With DFT (LDA), we obtain for Rb4BeP2 [R-3m] an electron effective mass of 0.28 mₑ.
Experimentally, TiAu (Pmma) has an ordered moment of 0.15 μB (for Ti, at 2 K, by neutron diffraction, on a polycrystal). With DFT (PBEsol), we obtain for B19 TiAu [Pmma] (+1.5% biaxial strain in the (001) plane, other dimensions held) an average Fermi velocity of 3.048 10⁵ m/s, a spin polarisation of the electronic states near the Fermi level of 10.99 %, a max. atomic spin moment ms of 0.487 μB, an energy difference ΔE with respect to the unstrained lattice of 7.777 meV/atom and a mean in-plane stress σ∥ (positive = tensile) of 4.717 GPa.